DFT results

TaV3Co4Ge4 (Pm) / AM05 (remark: doubtful: it includes the strain energy of another functional's geometry) / formation energy from the elements: -0.41 eV atom⁻¹
Nb2FeIr3 (Cmmm) / TM / density of states within about 0.2 eV of the Fermi energy: 0.546 states/eV per atom / spin polarization near EF: -20.52 % / largest on-site spin moment: 1.717 μ_B
LuScCu2O2Se2 (P4mm), pressure: 5 GPa / r2SCAN / computed direct band gap: 1.888 eV
VOF (vanadium(III) oxyfluoride) (P4_12_12) / OFR2 / computed bandgap: 0.00 eV
C20H24N4O10 (P-1) / r2SCAN+D3(BJ) (remark: doubtful: the cell isn't fully relaxed) / directionally averaged hole effective mass (harmonic mean): 4.184 m₀
Rh21PdPt2 (Immm) / SevenNet-l3i5 (machine-learned potential) / V/N: 14.4 A^3/atom
enargite-type copper selenophosphate / PBEsol / V/N: 20.1 A^3/atom [experimental value: volume 20.45 Å³/atom (diffraction)]
Co2MnPd (P4/nmm) / LDA / magnetization M: 1.22 μ_B/atom
WTi2S6 (C2/m) / r2SCAN+rVV10 / V/N: 19.2 A^3/atom
Al4PAs3 (Amm2) / optB88-vdW (remark: without LO-TO splitting) / highest Γ-point phonon frequency: 392 cm-1
MoWB4 (R-3m), R-3m ordering, 0% unlike pairs / r2SCAN / density of states within about 0.4 eV of the Fermi energy: 0.275 states/eV per atom / total energy minus that of the R-3m configuration in which 14% of pairs are unlike: 1.203 meV per atom
Ti4CoCu8Al3 (P4/mmm), at 16 GPa / r2SCAN / computed bandgap: 0.00 eV
Ti4Mo3 (C2/m), under biaxial strain of -1.5% in the (100) plane / SevenNet-l3i5 (machine-learned potential) / V/N: 15.9 A^3/atom
HgMg3S2Te2 (R3m) / AK13 / computed bandgap: 1.68 eV
SiC (silicon carbide) (P3m1), +0.75% shear, axes [11-20] and [0001] / Tersoff (force field) / strain energy: 0.290 meV per atom / shear component of the stress tensor: 1.198 GPa
Ru2Sn3Pb (Fmm2) / PBEsol / formation energy from the elements: -0.07 eV atom⁻¹
Ag3Cd2SbO6 (C2/m), lattice parameters set to Ag3Cd2BiO6 values / r2SCAN / Debye temperature from elastic wave velocities: 277.5 K
RhAgIr6 (P4/mmm) / PET-OMat-S (machine-learned potential) / C44: 150.3 GPa / polycrystalline Poisson's ratio ν (Hill average): 0.295 / polycrystalline P-wave velocity: 4.940 km/s / transverse acoustic velocity vT in polycrystalline form: 2.665 km/s / Debye temperature from elastic wave velocities: 361.0 K
Rb2PtC6N6 (P-31m) / evGW@r2SCAN / computed direct band gap: 10.37 eV
ZrNbC (P-3m1), pressure: 2.5 GPa / r2SCAN / unit cell dimension a: 3.203 Å / unit cell dimension c: 20.78 Å / calculated density: 7.056 g/cc / mean nearest-neighbour distance: 2.235 Å / shortest center-to-vertex distance in the C coordination polyhedron: 2.194 Å / maximum first-shell bond length around carbon: 2.299 Å
HfMoSe4 (Cm) / optB88-vdW / density of states within about 0.2 eV of the Fermi energy: 0.564 states/eV per atom
Fe3Pt2PdNi6 (Pmm2) / HSE06 (remark: doubtful: it includes the strain energy of another functional's geometry) / formation energy from the elements: -0.34 eV atom⁻¹
Pb4GeSi7 (P3m1), pressure: 4 GPa / LAK (remark: doubtful: the cell's symmetry or starting geometry may have kept it from a lower structure) / density of states within about 0.4 eV of the Fermi energy: 0.384 states/eV per atom
FePd4Au (Pmmm), parallel spins / HSE06 / computed bandgap: 0.00 eV
MgLa2TiO6 (R-3), lattice parameters set to MgLa2SnO6 values / AM05 / computed direct band gap: 3.225 eV
C6H8N2O2 (P2_1/c), pressure: 3 GPa / rVV10 (remark: without LO-TO splitting) / highest Γ-point phonon frequency: 3112 cm-1
VNi2Si3 (Ibam) / LDA (remark: doubtful: it includes the strain energy of another functional's geometry) / total energy with respect to the P-4m2-ordered phase: 80.65 meV per atom
Cu4Al3 (Immm) / HSE06 (remark: doubtful: it relaxed to a cell whose proportions differ from the given one's by over 8%) / density of states within about 0.2 eV of the Fermi energy: 0.129 states/eV per atom
Cs2PtCl4IBr (I4mm) / BEEF-vdW / computed bandgap: 1.20 eV
Ga2AsSb (R3m), under biaxial strain of +2% in the (10-10) plane / PBEsol / V/N: 26.3 A^3/atom
SrPbHf2O6 (Imm2) / MN15-L / directionally averaged hole effective mass (harmonic mean): 1.609 m₀
Sr2BiSbO4BrCl (Pm) / PBEsol / electron band mass: 0.87 m₀